hexagonal close-packed Ni(11-20) surface, t_film = 7.3 Å
functional: DFT (LDA)
calculated band gap E_g: 0.00 eV
measured: bulk Ni (Fm-3m): band gap = 0 eV (a metal, no gap)

Sn5Si2Ge7 in R3m, #160, neutral tin vacancy defect (site 5 of 5), 42 atoms per supercell, pure elements as reference
functional: DFT-PBEsol
remark: doubtful: a label or description may not fit the structure that was computed
defect formation energy: -0.05 eV

Ag2Al in P-62m, #189, neutral antisite silver on the aluminum sublattice (site 2 of 2), 27-atom supercell
functional: DFT-r2SCAN
remark: doubtful
DOS within ~0.4 eV of E_F: 0.190 states/eV per atom

HgPbO3(11-20) surface in R-3, #148, t_film = 5.8 Å
functional: DFT-HSE06
calculated band gap E_g: 1.92 eV

ordered Cd0.75Zn0.25S0.75Te0.25 in Pm, #6
functional: DFT-PBEsol
E_f: -0.59 eV per atom

wurtzite ZnSe, tin-for-selenium substitution, sublattice concentration 1/18
functional: DFT-PBEsol
calculated energy of the lowest unoccupied state relative to the highest occupied state: 0.000 eV

Sn3GeSi10 in Cm, #8, phosphorus-for-silicon substitution (site 9 of 10), sublattice concentration 1/50
functional: DFT-HSE06
DOS within ~0.4 eV of E_F: 0.117 states/eV per atom

Ba3V2O8 in R-3m, #166, rubidium-for-barium substitution (6-fold site), sublattice concentration 1/6
functional: DFT-PBEsol
substitution energy: 5.26 eV

ScHfZr2 in P4/mmm, #123
functional: DFT-r2SCAN
DOS within ~0.4 eV of E_F: 1.354 states/eV per atom

CaNi3Cu2 in P6/mmm, #191, gold-for-nickel substitution, sublattice concentration 1/18
functional: DFT-r2SCAN
DOS within ~0.4 eV of E_F: 0.859 states/eV per atom

Ti5RhCo4(101) surface in P4/mmm, #123, t_film = 11.5 Å
functional: DFT-r2SCAN
remark: doubtful
DOS within ~0.2 eV of E_F: 0.715 states/eV per atom
near-E_F spin polarization: 32.23 %
max. atomic spin moment m_s: 1.348 Bohr magnetons

In3GaTeSe3 in Pm
functional: rev-vdW-DF2
E_f: -0.42 eV per atom

CdI2-type NiO2, iridium-for-nickel substitution, sublattice concentration 1/9
functional: PBEsol+SOC
remark: doubtful
total magnetization of the cell: 0.066 Bohr magnetons
max. atomic spin moment m_s: 0.014 Bohr magnetons

HfTiSi in P4/nmm, #129
functional: PET-OMat-S (machine-learned potential)
E_f: -0.72 eV per atom

ordered Cd0.375Zn0.625S0.25Te0.75 in Cm, #8, neutral cadmium vacancy defect (next to 4 Te), 32 atoms per supercell, pure elements as reference
functional: r2SCAN+D3(BJ)
remark: doubtful
defect formation energy: 2.14 eV

Ag5Cu4 in I4mm, #107
functional: BEEF-vdW
DOS within ~0.4 eV of E_F: 0.284 states/eV per atom

IrPt(100) surface in P4/nmm, #129, t_film = 9.6 Å
functional: vdW-DF3-opt2
DOS within ~0.2 eV of E_F: 1.465 states/eV per atom

ordered Cs0.5Rb0.5BrF in Cmcm, #63
functional: SevenNet-l3i5 (machine-learned potential)
cell volume per atom: 30.8 Å³/atom

IrB3(11-20) surface in P-6m2, #187, t_film = 7.3 Å
functional: DFT-PBEsol
DOS within ~0.2 eV of E_F: 0.427 states/eV per atom

ScNiZn3 in Pm-3m, #221, neutral native zinc interstitial, 30 atoms per supercell, pure elements as reference
functional: DFT-r2SCAN
defect formation energy: 0.96 eV

ScPtGe(001) surface in Pnma, #62, t_film = 3.7 Å
functional: DFT-PBEsol
surface formation energy: 1.65 J m⁻²

WAlO4 in Cmmm, (100) surface, 12.7 Å film
functional: WC
DOS within ~0.2 eV of E_F: 0.131 states/eV per atom

ringwoodite (Mg2SiO4), arsenic-for-oxygen substitution, sublattice concentration 1/16
functional: DFT-PBEsol
remark: doubtful
total magnetization of the cell: 0.500 Bohr magnetons
max. atomic spin moment m_s: 0.161 Bohr magnetons

V3W3N4 in P4mm, #99, neutral nitrogen vacancy defect (site 3 of 4), 40 atoms per supercell, pure elements as reference
functional: DFT-r2SCAN
defect formation energy: 0.63 eV